Formula; Symmetry; System; Theory; Average volume per atom [A^3/atom]; measured
Al₃C₃Y; R3m; -; r²SCAN; 12.6; -
La2TiVO6; C2/m; -; r2SCAN+U; 12.4; -
RbLuTa2O7; I-4m2; -; HSE; 13.7; -
Cs2AgNbSe4; Fddd; -; r²SCAN; 35.9; volume = 34.89 Å³/atom (diffraction)
BaNa₄O₃; Imm2; -; HSE; 17.8; -
As2S3; Cc; -; vdW-DF-cx; 22.6; As2S3 (P21/c): volume = 23.14 Å³/atom (diffraction)
Ca3N2; R-3c; -; r2SCANh; 18.1; -
AsMnPd; P2₁/m; -; r²SCAN; 15.7; -
Br₃Cl₂Co₄I₃; P2; -; r2SCAN+U+rVV10; 31.0; -
chalcopyrite AlCuSe₂; I-42d; -; HSE; 21.9; volume = 21.54 Å³/atom (diffraction)
RaOs2O6; P4/m; -; r²SCAN; 13.1; -
Ba2TiReO6; Fm-3m; -; HSE; 12.8; -
Bi₂LiNa₅; P-6m2; -; r2SCAN+rVV10; 28.7; -
AgDyS₂; R-3m; -; rev-vdW-DF2; 21.0; -
AlP; P4₂/mnm; -; r²SCAN; 21.5; -
O₁₂Sr₃Ta₂V₂; P4/mmm; -; r2SCAN+U; 12.5; -
O₄SiZn₂; I-42d; -; GGA-PBE; 11.8; O4SiZn2 (R-3): volume = 12.46 Å³/atom (diffraction)
SSe₅Zr₂; Pm; -; r2SCAN+rVV10; 23.4; -
As₂Ge₂Se₅; P-3m1; -; r2SCAN+rVV10; 22.5; -
AgHoSe₂; I4₁md; -; r²SCAN; 24.4; -
MnSe; P-43m; -; r²SCAN; 28.1; MnSe (P63mc): volume = 24.70 Å³/atom (diffraction)
Cu₂InS₃; Cc; spin-paired calculation; r2SCAN+rVV10; 19.6; -
BiAl(BO3)2; R-3; -; r²SCAN; 10.2; -
F₄HgMoNa₂; I4/mmm; -; HSE; 20.1; -